DFT results

With r2SCAN, we obtain for Ba2Fe2OSe2F2 (space group I4/mmm) a formation energy of -2.31 eV/atom.
With r2SCAN, we obtain for matlockite-type SrBrF an electronic permittivity by r2SCAN of 3.03.
With PBE, we obtain for Mn₃Si (space group P6₃/mmc) a volume of 11.5 Å³/atom. Experiment gives Mn3Si (Fm-3m) a volume of 11.71 Å³/atom (diffraction).
With r2SCAN, we obtain for BaLaCo4As4 (space group P4/mmm) a volume of 18.6 Å³/atom.
Calculations on RhThGe (space group Pnma) with r2SCAN yield a volume of 20.4 Å³/atom.
Calculations on SeO₂ (space group Pbcm) with r2SCAN+rVV10 yield a volume of 13.9 Å³/atom. Experimentally, SeO2 (P42/mbc) has a volume of 14.75 Å³/atom (286 K, diffraction).
Calculations on Cs2TlTaS4 (space group Aem2) with DD-r2SCANH with spin-orbit coupling yield an excess of the least direct gap over the band gap by DD-r2SCANH of 0.03 eV.
With r2SCAN+U, we obtain for V₂MgLuO₆ (space group P2₁) (remark: the magnetic order is undecided) a largest atomic moment of 1.40 μB, a magnetisation of 0.34 T and a lead of parallel spins over the best other order of 0.0 meV per magnetic atom.
With r2SCAN, we obtain for LuHfIrZn (space group P4/nmm) a density of 13.51 g/cm³, an energy above competing phases of 34 meV/atom, a cohesive energy of 5.52 eV/atom and a states at Fermi level of 0.44 per eV per atom.
Calculations on AgLiO₂ (space group C2/m) with r2SCAN yield a density of 5.61 g/cm³ and an energy above competing phases of 43 meV/atom.
With r2SCAN+rVV10, we obtain for ordered Cs₀.₅Li₀.₅MnP (space group P4/nmm) a largest atomic moment of 3.83 μB, a magnetisation of 0.00 T and a lead of parallel spins over the best other order of -493 meV per magnetic atom.
Calculations on Al₅Tc₂ (space group C2/m) with BEEF-vdW yield a formation energy of -0.47 eV/atom.
With HSE06, we obtain for Li₄PO₄F (space group P1̄) a calculated band gap of 7.94 eV.
Calculations on NeWI₃ (space group P6̄) with r2SCAN+rVV10 yield a density of 5.53 g/cm³, an energy above competing phases of 108 meV/atom and a cohesive energy of 2.60 eV/atom.
With r2SCAN, we obtain for Li₂NaF₃ (space group Cmc2₁) a density of 2.28 g/cm³, an energy above competing phases of 53 meV/atom and a cohesive energy of 4.19 eV/atom.
Calculations on FeNa₃O₄ (space group P2/c) with r2SCAN+U yield a volume of 11.0 Å³/atom.
Calculations on NbK₇SiSe₈ (space group P4̄) with r2SCAN yield a volume of 33.6 Å³/atom.
Calculations on BeNi₃ (space group Pm3̄m) with r2SCAN yield a net magnetic moment of 0.36 μB/atom.
Calculations on V₂Li₃O₅ (space group C2/m) (pair: Li V) with a learned potential yield a cost of the cheapest exchange of two atoms by a learned potential, in cells that it relaxed and DFT didn't of -0.01 eV and a height of the lowest other order in the smallest cells, or in any if it lies clearly below the crystal, by a learned potential, in cells that it relaxed and DFT didn't of -18 meV per atom.
Calculations on MgH2F4 (space group P21/c) with rev-vdW-DF2 yield a calculated excess of a free layer's least direct gap over its band gap of 0.00 eV, a depth of a free layer's highest filled level below the vacuum's of 10.14 eV, a step in the vacuum level across a free layer of 0.00 eV, a calculated excess of a free layer's band gap over the crystal's of 0.32 eV and a net moment of a free layer of 0 μB per nm².
Calculations on Ni₅Sc (space group P6/mmm) with PBE yield a calculated band gap of 0.00 eV.
With PBE, we obtain for ordered Ta₀.₅Nb₀.₅Bi (space group P2₁/m) a net magnetic moment of 0.00 μB/atom.
Calculations on TiLaGe (space group I4/mmm) with PBE yield a volume of 23.8 Å³/atom.
With r2SCAN+rVV10, we obtain for CuMgO₂H₂F₂ (space group Fdd2) a formation energy of -2.00 eV/atom.
With r2SCAN, we obtain for PdMnAs (space group P2₁/m) a net magnetic moment of 0.00 μB/atom.
Calculations on CrMnO₃ (space group Cc) with r2SCAN+U yield a density of 5.16 g/cm³ and an energy above competing phases of 48 meV/atom.
Calculations on Rh₂YB (space group Pnma) with r2SCAN yield a bulk modulus of 168 GPa.
Calculations on HfBeN₂ (space group P3m1) with PBE yield a formation energy of -1.22 eV/atom.
Calculations on Sr2NiIrO5 (space group P4/mmm) with r2SCAN yield a volume of 13.1 Å³/atom.
Calculations on N₃S₂₀Cl₄As (space group P1) with r2SCAN+D4 yield a formation energy of -0.07 eV/atom.
Calculations on BeRh₃Ca₂ (space group R3̄m) with r2SCAN yield a density of 6.64 g/cm³, an energy above competing phases of 43 meV/atom, a cohesive energy of 4.48 eV/atom and a states at Fermi level of 0.47 per eV per atom.
Calculations on InCu₂TlSe₄ (space group I4̄2m) with r2SCAN yield a density of 6.29 g/cm³, an energy above competing phases of 15 meV/atom, a cohesive energy of 3.22 eV/atom and a states at Fermi level of 0.03 per eV per atom.